Computed values

Calculations on Ca<sub>6</sub>ZrS<sub>8</sub> (Fm-3m) with SCAN yield a V/N of 23.9 Å³ per atom.
Calculations on Nb6C2N (P312) with hybrid DFT (HSE06) yield a V/N of 13.6 Å³ per atom.
With DFT (PBEsol), we obtain for ZrNiCdAl (P-6m2) a V/N of 16.9 Å³ per atom.
When unstrained ZrSi (Cmcm) is measured, the volume is 17.49 Å³/atom (diffraction). With OFR2, we obtain for CrB-type ZrSi (+3% (010) biaxial strain) a V/N of 18.2 Å³ per atom.
With MACE-MPA-0 (machine-learned potential), we obtain for ordered Sn<sub>0.5</sub>Si<sub>2.5</sub>Pb (Cm) a V/N of 26.6 Å³ per atom.
When unstrained VRh3 (Pm-3m) is measured, the volume is 13.66 Å³/atom (diffraction). With SCAN, we obtain for VRh3 (Pm-3m) (+2.4% uniaxial strain along [001]) a V/N of 13.3 Å³ per atom.
Calculations on Sc<sub>2</sub>IrPd (P4/mmm) with hybrid DFT (HSE06) yield a V/N of 17.2 Å³ per atom.
With DFT (r2SCAN), we obtain for LaPt<sub>2</sub>Zn<sub>2</sub> (P4/mmm) a V/N of 19.6 Å³ per atom.
With PET-OMAD-S (machine-learned potential), we obtain for YScIn<sub>2</sub>N<sub>4</sub> (P4/mmm) a V/N of 12.8 Å³ per atom.
With DFT-LDA, we obtain for ordered Mg<sub>0.4</sub>Zn<sub>0.6</sub>O (I-4m2) (at p = 6 GPa) a V/N of 11.1 Å³ per atom.
Calculations on Sc2Se3 (C2/m) with r2SCAN+D3(BJ) yield a V/N of 23.9 Å³ per atom.
Calculations on Fr<sub>6</sub>Te<sub>2</sub>SeS (P3) with hybrid DFT (HSE06) yield a V/N of 50.6 Å³ per atom.